Simulation summary

With PET-MAD-S 1.6 (machine-learned potential), we obtain for MgZnSSe in R3m an E$_{form}$ of -1.3 eV/atom. Calculations on Fe$_{6}$C$_{3}$N$_{2}$ in R-3m (at 6 GPa) with r²SCAN yield a DOS within ~0.4 eV of E$_{F}$ of 0.758 states/eV per atom. Calculations on BaPtCdGa$_{2}$ in I-4m2 (-2.25% uniaxial strain along [110], other dimensions held) with r²SCAN yield a DOS within ~0.2 eV of E$_{F}$ of 0.622 states/eV per atom, a ΔE vs. the undeformed cell of 3.136 meV per atom and a uniaxial stress (tension positive) of -1.990 GPa. With r²SCAN, we obtain for BaSrAg$_{2}$Au$_{2}$Sn$_{2}$Se$_{8}$ in P2 (+1% biaxial strain in the (001) plane) a volume of 29 Å³ per atom. As measured, HfCo2Sn (Fm-3m) has a saturation moment per atom of 0.5025 μB (polycrystal, SQUID magnetometry). With MS-B86bl, we obtain for L21 HfCo$_{2}$Sn a net magnetic moment μ of 0.5 μB per atom. With rSCAN, we obtain for ScAl$_{6}$GaN$_{8}$ in P3m1 a strong-absorption onset (α = 10 μm⁻¹) of 4.372 eV, an optical reflectivity at a wavelength of 589 nm of 14.43 %, a real part of the complex refractive index at 589 nm of 2.225, an absorption index k at 589 nm of 0.000, a real part of the complex refractive index at 193 nm of 2.725 and an absorption index k at 193 nm of 0.724. With r²SCAN+D3(BJ), we obtain for C$_{8}$H$_{4}$N$_{2}$S$_{2}$ in P2$_{1}$/c (at 6 GPa) a CBM effective mass of 3.36 m_0. Calculations on Fe3CoMn2 in C2/m (-1.6% biaxial strain in the (001) plane) with MEAM (force field) yield a ΔE vs. the undeformed cell of 3.853 meV per atom and an average in-plane stress (tensile positive) of -3.426 GPa. With SevenNet-l3i5 (machine-learned potential), we obtain for LiYbAg$_{2}$Sb$_{2}$ in P-3m1 (+1.5% biaxial strain in the (0001) plane) a volume of 23 Å³ per atom. With HSE, we obtain for TiNbCd$_{8}$ in P4/m (on the lattice of TiNbAu8) a DOS within ~0.2 eV of E$_{F}$ of 0.311 states/eV per atom, a near-E$_{F}$ spin polarization of -13.59 % and a largest atomic spin magnetic moment of 1.636 μ_B. Calculations on MnPtNi$_{2}$ in P4/mmm (at 2.5 GPa) with BEEF-vdW yield a volume of 13 Å³ per atom. Calculations on Sr$_{4}$SiGeO$_{8}$ in Cmmm with LAK yield a calculated electronic band gap of 4.3 eV. Calculations on Mg2Cu4SiGeS6Se2 in Cm (at 15 GPa) with HSE yield a calculated minimum direct energy gap of 2.104 eV and a directionally averaged hole effective mass (harmonic mean) of 0.551 m_0. Calculations on Mn$_{3}$Ag$_{2}$ in I4/mmm with GGA-PBEsol (remark: doubtful) yield a net magnetic moment μ of 0.9 μB per atom. Calculations on C$_{12}$H$_{10}$I$_{2}$ZnN$_{2}$O$_{4}$ in P-1 with rVV10 (remark: doubtful: the cell isn't fully relaxed) yield a min. optical phonon freq. at Γ (imag. as negative) of 28.23 cm^-1. With LAK, we obtain for Ag$_{2}$Nb$_{2}$SeS$_{5}$ in Cm a calculated electronic band gap of 0.0 eV.